{"formula": "NaAlGe", "sg": "P4/nmm", "xc": "PBE+D3", "longitudinal acoustic velocity (vL) [km/s]": 4.75, "shear wave velocity [km/s]": 2.70, "TD [K]": 325}
{"formula": "zinc-blende AlAs", "sg": "F-43m", "xc": "BLYP", "longitudinal acoustic velocity (vL) [km/s]": 5.75, "shear wave velocity [km/s]": 3.45, "TD [K]": 390, "measured": "longitudinal speed of sound = 5.7 km/s (approximate, derived from GaAs/AlAs superlattice line frequencies with elastic model, along growth axis, Raman folded acoustic phonons), Debye temperature = 417 K (sphalerite)"}
{"formula": "ytterbium", "sg": "Fm-3m", "xc": "AM05", "longitudinal acoustic velocity (vL) [km/s]": 2.08, "shear wave velocity [km/s]": 1.20, "TD [K]": 110, "measured": "Yb (fcc, Fm-3m): longitudinal speed of sound = 1820 m/s, or 1.82 km/s; Yb (phase not stated): Debye temperature = 120 K (low temperature limit)"}
{"formula": "LuCoC2", "sg": "Amm2", "xc": "rev-vdW-DF2", "longitudinal acoustic velocity (vL) [km/s]": 5.82, "shear wave velocity [km/s]": 3.31, "TD [K]": 483, "measured": "Debye temperature = 444 K (orthorhombic CeNiC2-type, calorimetric, low temperature specific heat)"}
{"formula": "Ti3AlC2", "sg": "P63/mmc", "xc": "r2SCAN+D3", "longitudinal acoustic velocity (vL) [km/s]": 9.21, "shear wave velocity [km/s]": 5.77, "TD [K]": 815, "measured": "longitudinal speed of sound = 8.88 km/s (polycrystal, ultrasonic pulse-echo), transverse speed of sound = 5.44 km/s (polycrystal, ultrasonic pulse-echo), Debye temperature = 765 K (312 MAX phase, calorimetric)"}
{"formula": "zincblende aluminium phosphide", "xc": "vdW-DF3-opt2", "longitudinal acoustic velocity (vL) [km/s]": 7.96, "shear wave velocity [km/s]": 4.49, "TD [K]": 538, "measured": "Debye temperature = 687 K (300 K)"}
{"formula": "Au", "sg": "Fm-3m", "xc": "revTPSS", "longitudinal acoustic velocity (vL) [km/s]": 3.36, "shear wave velocity [km/s]": 1.25, "TD [K]": 163, "measured": "longitudinal speed of sound = 3.24 km/s (approximate), transverse speed of sound = 1200 m/s (293 K, hard drawn), Debye temperature = 178 K (fcc, 298 K, calorimetric)"}
{"formula": "LaNiC2", "sg": "Amm2", "xc": "rev-vdW-DF2", "longitudinal acoustic velocity (vL) [km/s]": 6.08, "shear wave velocity [km/s]": 3.46, "TD [K]": 474, "measured": "Debye temperature = 450 K (orthorhombic Amm2, ceramic, calorimetric, specific heat)"}